Ge5SiN8 in F-43m by GGA-PBE => ν (Hill average) 0.199, hardness (Vickers, empirical estimate) 25.95 GPa, longitudinal wave velocity of the polycrystalline aggregate 8.723 km/s, transverse sound velocity vt of the polycrystalline aggregate 5.349 km/s, Debye temperature ΘD from the average sound velocity 817.6 K
GeO2 in Pa-3 by GGA-PBEsol => ν (Hill average) 0.251, longitudinal wave velocity of the polycrystalline aggregate 8.341 km/s, transverse sound velocity vt of the polycrystalline aggregate 4.810 km/s, Debye temperature ΘD from the average sound velocity 772.7 K; vs observed: GeO2 (amorphous): Poisson's ratio 0.21, longitudinal speed of sound 3.61 km/s (290 K), Debye temperature 309 K (low-temperature limit); GeO2 (rutile, P42/mnm): transverse speed of sound 4.9 km/s (298 K)
VNiAs (vanadium nickel arsenide) in F-43m, keeping the VNiSb lattice by GGA-PBEsol => ν (Hill average) 0.348, longitudinal wave velocity of the polycrystalline aggregate 4.097 km/s, transverse sound velocity vt of the polycrystalline aggregate 1.979 km/s, Debye temperature ΘD from the average sound velocity 260.6 K
alpha-Sn in Fd-3m by PBE+D3(BJ) => ν (Hill average) 0.277, hardness (Vickers, empirical estimate) 3.126 GPa, longitudinal wave velocity of the polycrystalline aggregate 3.479 km/s, transverse sound velocity vt of the polycrystalline aggregate 1.931 km/s, Debye temperature ΘD from the average sound velocity 194.8 K; vs observed: Debye temperature 210 K (gray); Sn (I41/amd): Vickers hardness 0.05 GPa, transverse speed of sound 1670 m/s (298 K, rolled); Sn (beta (white tin), I41/amd): Poisson's ratio 0.33; Sn (phase not stated): longitudinal speed of sound 3.32 km/s (bulk (plate) velocity)
HfC (hafnium carbide) in Fm-3m, keeping the TaC lattice by GGA-PBEsol => ν (Hill average) 0.243, longitudinal wave velocity of the polycrystalline aggregate 7.067 km/s, transverse sound velocity vt of the polycrystalline aggregate 4.120 km/s, Debye temperature ΘD from the average sound velocity 612.1 K; vs observed: unstrained HfC (Fm-3m): Debye temperature 553 K (from elastic constants, per gram-atom of alloy); unstrained HfC (rock salt, Fm-3m): Poisson's ratio 0.17
rock-salt AgCl in Fm-3m by GGA-PBE => ν (Hill average) 0.423, longitudinal wave velocity of the polycrystalline aggregate 3.080 km/s, transverse sound velocity vt of the polycrystalline aggregate 1.127 km/s, Debye temperature ΘD from the average sound velocity 135.9 K; vs observed: Poisson's ratio 0.415 (rock salt, 293 K, Hill average of single-crystal constants, ultrasonic pulse), longitudinal speed of sound 3.132 km/s (rock salt, 293 K, Hill average of single-crystal constants, ultrasonic pulse), transverse speed of sound 1.194 km/s (rock salt, 293 K, Hill average of single-crystal constants, ultrasonic pulse), Debye temperature 180 K (calorimetric, Debye fit near T = 0.3 theta)
ceria (CeO2) in Fm-3m by LDA => ν (Hill average) 0.314, longitudinal wave velocity of the polycrystalline aggregate 6.599 km/s, transverse sound velocity vt of the polycrystalline aggregate 3.434 km/s, Debye temperature ΘD from the average sound velocity 488.1 K; vs observed: Poisson's ratio 0.3 (fluorite, 298 K), longitudinal speed of sound 6.357 km/s (cubic fluorite, ceramic, ultrasonic time of flight in Paris-Edinburgh press), transverse speed of sound 3.39 km/s (cubic fluorite, ceramic, ultrasonic time of flight in Paris-Edinburgh press), Debye temperature 455 K (polycrystal, calorimetric, T^3 term of the heat capacity below 10 K)
cubic perovskite NiAgF3 in Pm-3m by GGA-PBEsol (remark: doubtful) => ν (Hill average) 0.389, longitudinal wave velocity of the polycrystalline aggregate 4.795 km/s, transverse sound velocity vt of the polycrystalline aggregate 2.047 km/s, Debye temperature ΘD from the average sound velocity 302.7 K
NaAsF6 in Fm-3m by GGA-PBE => ν (Hill average) 0.358, longitudinal wave velocity of the polycrystalline aggregate 3.654 km/s, transverse sound velocity vt of the polycrystalline aggregate 1.720 km/s, Debye temperature ΘD from the average sound velocity 223.2 K
SnSiO4 in F-43m by GGA-PBE => ν (Hill average) 0.402, longitudinal wave velocity of the polycrystalline aggregate 7.229 km/s, transverse sound velocity vt of the polycrystalline aggregate 2.924 km/s, Debye temperature ΘD from the average sound velocity 347.7 K
Ag in Fm-3m by r²SCAN => ν (Hill average) 0.368, longitudinal wave velocity of the polycrystalline aggregate 3.753 km/s, transverse sound velocity vt of the polycrystalline aggregate 1.715 km/s, Debye temperature ΘD from the average sound velocity 222.5 K; vs observed: Poisson's ratio 0.367 (293 K, isotropic aggregate), longitudinal speed of sound 3.6 km/s (isotropic), transverse speed of sound 1.61 km/s (polycrystal, 295 K), Debye temperature 225 K (fcc)
ZB GaAs by GGA-PBE => ν (Hill average) 0.221, hardness (Vickers, empirical estimate) 5.877 GPa, longitudinal wave velocity of the polycrystalline aggregate 4.680 km/s, transverse sound velocity vt of the polycrystalline aggregate 2.802 km/s, Debye temperature ΘD from the average sound velocity 319.0 K; vs observed: Poisson's ratio 0.24, microindentation hardness 7.5 GPa, longitudinal speed of sound 5.2 km/s (293 K), transverse speed of sound 3.35 km/s (300 K), Debye temperature 345 K (calorimetric, low-temperature T^3 limit of the heat capacity)
B2 RuAl in Pm-3m by GGA-PBEsol => ν (Hill average) 0.276, longitudinal wave velocity of the polycrystalline aggregate 6.797 km/s, transverse sound velocity vt of the polycrystalline aggregate 3.778 km/s, Debye temperature ΘD from the average sound velocity 529.3 K; vs observed: Poisson's ratio 0.28 (polycrystal, experimental column of Table 8)
vacancy-ordered double perovskite WCs2Cl6 by GGA-PBE => ν (Hill average) 0.294, longitudinal wave velocity of the polycrystalline aggregate 1.974 km/s, transverse sound velocity vt of the polycrystalline aggregate 1.067 km/s, Debye temperature ΘD from the average sound velocity 111.0 K
perovskite SnBaO3 by GGA-PBE => ν (Hill average) 0.226, longitudinal wave velocity of the polycrystalline aggregate 6.041 km/s, transverse sound velocity vt of the polycrystalline aggregate 3.595 km/s, Debye temperature ΘD from the average sound velocity 483.8 K; vs observed: Poisson's ratio 0.22 (cubic, ceramic, 298 K, about 95% dense, derived from measured E and G), longitudinal speed of sound 6150 m/s (cubic, single crystal, 298 K), transverse speed of sound 3333 m/s, or 3.333 km/s (cubic, single crystal, 298 K), Debye temperature 522 K (polycrystal, 95% dense, from elastic constants, ultrasonic pulse-echo sound speeds)
rocksalt CdS by GGA-PBE => ν (Hill average) 0.296, longitudinal wave velocity of the polycrystalline aggregate 4.507 km/s, transverse sound velocity vt of the polycrystalline aggregate 2.425 km/s, Debye temperature ΘD from the average sound velocity 293.4 K; vs observed: CdS (P63mc): Poisson's ratio 0.38, transverse speed of sound 1.79 km/s, Debye temperature 210 K (300 K); CdS (wurtzite, P63mc): longitudinal speed of sound 4.24 km/s